With DFT-PBEsol, we obtain for MgZnTe2 (space group P-4m2) an elastic constant C33 of 60.18 GPa, an elastic constant C44 of 20.38 GPa, a Poisson's ratio (Hill average) of 0.333, a longitudinal speed of sound in a polycrystal of 3.703 km/s, a transverse speed of sound in a polycrystal of 1.854 km/s and an elastic Debye temperature of 198.2 K. Calculations on cubic IrNiSi (space group F4̄3m, #216) with DFT-PBEsol yield a formation energy of 0.00 eV per atom. With DFT (LDA), we obtain for 1T-platinum disulfide (space group P3̄m1, #164) (in the PtSe₂ lattice) (remark: without LO-TO splitting) a highest zone-center phonon of 307 cm⁻¹. Experimentally, PtS2 (P-3m1) has a highest zone-centre phonon of 343 cm⁻¹ (film, Raman). Calculations on tetragonal ordered BeS₀.₈Se₀.₂ (space group I4̄m2, #119) with DFT (LDA) yield an elastic constant C13 of 69.35 GPa, an elastic constant C33 of 168.1 GPa, an elastic constant C44 of 86.48 GPa, a Poisson's ratio (Hill average) of 0.224, a longitudinal speed of sound in a polycrystal of 8.141 km/s and a transverse speed of sound in a polycrystal of 4.856 km/s. Calculations on cubic Gd₂RuMnO₆ (space group Fm3̄m, #225) with DFT (LDA) (remark: without LO-TO splitting) yield a highest zone-center phonon of 829 cm⁻¹. Calculations on trigonal ordered In₀.₅Ga₀.₅P (space group P3m1, #156) ((0001) plane strained biaxially by -1.6%) with DFT-PBE yield a lowest optical phonon at the zone centre (negative if imaginary) of 61.87 cm⁻¹. With optB88-vdW, we obtain for SrSnO2 (space group P4mm) an electron effective mass of 0.74 electron masses. With MACE-MPA-0 (machine-learned potential), we obtain for trigonal ordered MoS₀.₅Se₁.₅ (space group P3m1, #156) (remark: doubtful: it includes the strain energy of another functional's geometry) a formation energy of -0.68 eV per atom. With SevenNet-0 (machine-learned potential), we obtain for orthorhombic Ag₂NiSn (space group Pmmn, #59) (at a pressure of 5 GPa) a volume of 16.4 Å³ per atom. With DFT (r2SCAN), we obtain for monoclinic ordered Zr₀.₄Ti₀.₆N (space group C2/m, #12) (uniaxial strain ε = +1% along [001]) a volume of 10.7 Å³ per atom. Calculations on cubic tin dioxide (space group Fd3̄m, #227) with rigid-ion Morse (force field) yield a bulk modulus of 76 GPa. Experiment gives SnO2 (P42/mnm) a bulk modulus of 212.3 GPa (adiabatic). Calculations on beta-NiMn (uniaxial strain ε = -3% along [111]) with MEAM (force field) yield a volume of 11.5 Å³ per atom. When unstrained NiMn (Pm-3m) is measured, the volume is 13.23 Å³/atom (diffraction). Calculations on monoclinic AlB₂N₃ (space group Cm, #8) (+2% strain along [001], no Poisson relaxation) with DFT-PBE yield a calculated smallest direct gap of 3.211 eV. Calculations on hexagonal MnMo₃P₄ (space group P6̄m2, #187) with DFT (r2SCAN) yield a calculated band gap of 0.00 eV. With DFT-PBEsol, we obtain for orthorhombic ordered Ba₀.₅Ca₀.₅HfO₃ (space group Amm2, #38) a volume of 13.9 Å³ per atom. With DFT (LDA), we obtain for rock-salt mercury(II) oxide (space group Fm3̄m, #225) a mean Fermi velocity of 3.281 10⁵ m/s. Calculations on trigonal ordered Ta₀.₅Nb₀.₅Al₅ (space group P312, #149) ((0001) plane strained biaxially by +2.25%) with DFT (r2SCAN) yield a volume of 16.4 Å³ per atom. With DFT-PBEsol, we obtain for rhombohedral In₃Al₂NP₄ (space group R3m, #160) a volume of 21.3 Å³ per atom. With DFT-PBE, we obtain for cubic thallium calcium chloride (space group Pm3̄m, #221) a shear modulus (Hill average) of 11.54 GPa, a Young's modulus (Hill average) of 30.04 GPa, an elastic constant C11 of 54.85 GPa, an elastic constant C12 of 10.42 GPa and an elastic constant C44 of 7.20 GPa. With DFT-PBEsol, we obtain for hexagonal TiMoGe (space group P6̄2m, #189) a volume of 15.4 Å³ per atom. Calculations on beta-silicon nitride (uniaxial strain ε = -1.2% along [11̄00]) with DFT-PBEsol yield an electron effective mass of 0.50 electron masses. Measurements on Si3N4 (amorphous) find an electron mass of 0.5 m_e (film, approximate value). Calculations on ZnTe (space group P63mc) (started as P63mc (form 2)) with SevenNet-l3i5 (machine-learned potential) yield an energy relative to the P63mc (form 1) structure of 2.63 meV/atom. Calculations on tetragonal CoNiCu₂ (space group P4mm, #99) ((001) plane strained biaxially by -3.6%) with EAM (force field) yield a volume of 11.1 Å³ per atom. With DFT-PBE, we obtain for monoclinic ordered PbZnS₀.₅Se₁.₅ (space group Pm, #6) a calculated band gap of 0.38 eV. Calculations on tetragonal Er₄NiGe (space group P4/mcc, #124) with DFT-PBE yield a lattice constant a of 6.877 Å and a lattice constant c of 6.150 Å. With DFT-PBEsol, we obtain for tetragonal ordered Sn₀.₁Si₀.₄Ge₀.₅ (space group I4̄m2, #119) (+2% strain along [001], no Poisson relaxation) (remark: doubtful: the gap is so narrow that the bands may be inverted) an electron effective mass of 0.26 electron masses. Calculations on orthorhombic tantala (space group Pmmn, #59) (uniaxial strain ε = -1.5% along [010]) with PET-OMAD-S (machine-learned potential) yield a volume of 13.7 Å³ per atom. When unstrained Ta2O5 (Pmmm) is measured, the volume is 12.73 Å³/atom (diffraction). Calculations on orthorhombic ordered SnS₀.₂Se₀.₄Te₀.₄ (space group Imm2, #44) ((100) plane strained biaxially by +3%) with DFT-PBEsol yield a calculated band gap of 0.00 eV. Calculations on δ′-NbN (space group P63/mmc) (-0.5% biaxial strain in the (0001) plane) with DFT (r2SCAN) yield a calculated band gap of 0.00 eV. Measurements on unstrained NbN (δ, cubic, Fm-3m) find a band gap of 0 eV (a metal, no gap). With GFN1-xTB (tight binding), we obtain for orthorhombic AlB₃N₄ (space group Pmm2, #25) (at a pressure of 4.5 GPa) an electron effective mass of 1.06 electron masses. With DFT (r2SCAN), we obtain for trigonal SnSi₅ (space group P3m1, #156) ((0001) plane strained biaxially by +1.2%) a volume of 22.7 Å³ per atom. Calculations on cubic Zr₃Tl (space group Pm3̄n, #223) with DFT-PBEsol yield a bulk modulus of 109 GPa.